Computed values

formula; space group; system; experiment; theory; remark; result
PI3 (phosphorus triiodide); -; nanosheet; -; PW91; -; lowest zone-center optical phonon frequency (negative if imaginary) -41.40 cm⁻¹
Ta2HfN3; P-6; -; -; DFT (LDA); -; "density 14.13 g/cm3; mean nearest-neighbour (NN) spacing 2.075 angstrom; cell parameter a 5.211 angstrom; c-axis lattice parameter 2.910 angstrom; mean Hf-site bond distance (CN = 6) 2.197 angstrom"
Co2PtNi2; R-3m; +1.6% isotropic strain within the (0001) plane; -; DFT-PBE; -; computed energy band gap 0.00 eV
W3Mn; Pm-3n; -; -; MACE-MPA-0 (machine-learned potential); without LO-TO splitting; ω_max(Γ) 145 cm⁻¹
CrTaS2Se2; P3m1; -; -; r2SCAN+rVV10; -; mean density of states in a window of roughly ±0.2 eV centred on EF 0.475 states/eV per atom
PbSe (lead(II) selenide); -; nanosheet, uniaxial strain of +1% in the sheet plane, transverse to the shortest primitive vector; -; DFT-PBEsol; -; average electron effective mass 0.12 m0
Mg4Mn6O13; I-43m; -; -; DFT (r2SCAN); -; largest on-site spin moment 3.720 μB
moganite (silicon dioxide); -; -; SiO2 (P42/mnm): optical gap 8.75 eV (single crystal, 290 K, optical absorption threshold); DFT-PBEsol; -; computed min. direct gap 5.824 eV
NbTiSi4; C2/m; +1.5% biaxial strain in the (001) plane, other dimensions held; -; PET-OMat-S (machine-learned potential); -; "strain-induced change in total energy 6.247 meV atom⁻¹; average in-plane stress (tensile positive) 4.357 GPa"
Cr2F5 (chromium(II,III) fluoride); C2/c; -; -; DFT-PBE; -; ΔHf -2.46 eV atom⁻¹
LaYO3 (lanthanum yttrium oxide); R-3c; -; -; DFT (r2SCAN); -; volume per atom 15.4 Å^3/atom
LuFe2B2; I4/mmm; -; -; DFT-PBE; -; magnetization M 0.56 μB per atom
Ni3Cu3Sn2; Pm; at 10 gigapascals; -; rSCAN; -; mean density of states in a window of roughly ±0.2 eV centred on EF 0.416 states/eV per atom
CuAu-ordered GaAlN2; P-4m2; -3% uniaxial strain along [001], other dimensions held; -; hybrid DFT (HSE06); -; computed min. direct gap 4.428 eV
WMoS4; -; sheet; -; DFT (r2SCAN); -; computed energy band gap 1.80 eV
Cu2CN2; I4/mmm; -1.5% biaxial strain in the (100) plane; -; GW (G0W0@PBE); -; computed min. direct gap 1.962 eV
zinc-blende AlAs; F-43m; -; volume 22.67 Å³/atom (diffraction); PET-OMat-S+D3(BJ) (machine-learned potential); -; volume per atom 22.8 Å^3/atom
InGaAlP3; P3m1; -; -; DFT-PBEsol; -; average electron effective mass 0.12 m0
In2GaPAs2; Imm2; +1% biaxial strain in the (100) plane; -; DFT-PBE; without LO-TO splitting; ω_max(Γ) 300 cm⁻¹
NbWS3Se; P3m1; +3% isotropic strain within the (0001) plane; -; DFT (LDA); -; mean density of states in a window of roughly ±0.2 eV centred on EF 0.487 states/eV per atom
rhombohedral BiFeO3; R3c; -; BiFeO3 (perovskite): saturation moment per atom 0.01 μB (in a saturating field, 5 K, weak ferromagnetism of canted antiferromagnet, epitaxial film, SQUID magnetometry); hybrid DFT (HSE06); not the ground state; magnetization M 1.00 μB per atom
Nb6As5P; C2; +1% isotropic strain within the (001) plane; -; PET-OMAD-S (machine-learned potential); -; volume per atom 17.2 Å^3/atom
InGaSe2; P3m1; -0.75% isotropic strain within the (0001) plane; -; r2SCAN+D3(BJ); -; "hole effective mass (harmonic mean over directions) 0.335 m0; strain-induced change in total energy 1.046 meV atom⁻¹; average in-plane stress (tensile positive) -0.791 GPa"
ZnS (zinc(II) sulfide); P63/mmc; -; ZnS (phase not stated): formation enthalpy -205.6 kJ/mol (298 K); DFT (LDA); doubtful: it includes the strain energy of another functional's geometry; ΔHf -0.60 eV atom⁻¹
t-hafnium dioxide; -; -; HfO2 (phase not stated): smallest direct gap 5.9 eV; rSCAN; -; computed min. direct gap 5.370 eV
LiCl; P63mc; at 3 GPa; "LiCl (P63mc): a = 3.852, c = 6.118 Å (film, 223 K, powder X-ray diffraction); LiCl (rock-salt, Fm-3m) at ambient pressure: density 2.07 g/cm³"; DFT-PBE; -; "cell parameter a 3.802 angstrom; c-axis lattice parameter 6.052 angstrom; density 1.858 g/cm3; mean nearest-neighbour (NN) spacing 2.307 angstrom; shortest Cl–X distance (X in the first shell) 2.307 angstrom; maximum first-shell Cl–neighbour separation r_max 2.315 angstrom"
Ta3VO10; Pm; -; -; PET-OMat-S (machine-learned potential); without LO-TO splitting; ω_max(Γ) 978 cm⁻¹
KSn2Cl5; I4/mcm; at 1 GPa; -; DFT (r2SCAN); without LO-TO splitting; ω_max(Γ) 255 cm⁻¹
K2TaVO6; Amm2; -; -; DFT-PBEsol; -; maximum first-shell K–neighbour separation r_max 2.852 angstrom
SnSi3; R3m; +1.5% isotropic strain within the (0001) plane; -; DFT-PBEsol; -; "cell parameter a 4.095 angstrom; c-axis lattice parameter 39.42 angstrom; density 3.532 g/cm3; mean nearest-neighbour (NN) spacing 2.438 angstrom; shortest Sn–X distance (X in the first shell) 2.546 angstrom; maximum first-shell Sn–neighbour separation r_max 2.599 angstrom"
Al4SbAs3; P-43m; -; -; DFT-PBEsol; -; volume per atom 24.4 Å^3/atom
Bi2Te3; R-3m; -; smallest direct gap 0.18 eV; HSEsol; -; computed min. direct gap 0.490 eV